DFT results

| formula | space group | case | observed | functional | remark | result |
|---|---|---|---|---|---|---|
| CaAg2SiSeS3 | P1, triclinic | - | - | MACE-MPA-0 (machine-learned potential) | doubtful: it relaxed to a cell whose proportions differ from the given one's by over 8% | GH 9.67 GPa; Hill-averaged Young's modulus 26.62 GPa; maximum phonon frequency at Γ (simulation cell) 476.1 cm-1; formation energy referenced to the I222 phases of CaAg2SiSe4 and CaAg2SiS4 5.198 meV per atom; VRH Poisson's ratio 0.377; polycrystalline longitudinal sound velocity 3.371 km s⁻¹ |
| HfZrMoAu | P4mm, tetragonal | - | - | HSE | - | average volume per atom 19.0 A^3/atom |
| TiV3CN3 | Pm-3m | - | - | SevenNet-l3i5 (machine-learned potential) | - | formation energy -1.04 eV per atom |
| BaNiBiO6 | P312, trigonal | - | - | MACE-MPA-0 (machine-learned potential) | - | incompressibility 81 GPa |
| BaCdAgGe2 | I-4m2 | - | - | PET-OMAD-S (machine-learned potential) | - | GH 32.00 GPa; Hill-averaged Young's modulus 80.96 GPa; c11 98.67 GPa; c12 23.66 GPa; c13 46.04 GPa; c33 89.91 GPa |
| BaPdHgIn | R3m, rhombohedral | - | - | r²SCAN | - | average volume per atom 29.0 A^3/atom |
| KYS2 | R-3m | +2% biaxial strain in the (11-20) plane | unstrained KYS2 (R-3m): volume 25.54 Å³/atom (293 K, diffraction) | WC | - | average volume per atom 25.9 A^3/atom |
| ZrMo2C2 | Immm, orthorhombic | - | - | HSE | - | average volume per atom 13.2 A^3/atom |
| TaTiN2 | Pmma, orthorhombic | in the TaMoN2 lattice | - | r²SCAN | - | electron-phonon resistivity at 300 K 30.2 uOhm cm |
| K2AuF | R-3m | - | - | r2SCAN-L | - | average volume per atom 26.3 A^3/atom |
| AgCuCdGeSe3S | P1, triclinic | - | - | GGA-PBEsol | - | formation energy -0.31 eV per atom |
| LaScP2 | P4/mmm, tetragonal | in the LaYP2 lattice | - | HSE12s | - | density of states N(E) averaged over approximately EF ± 0.2 eV 0.034 states/eV per atom |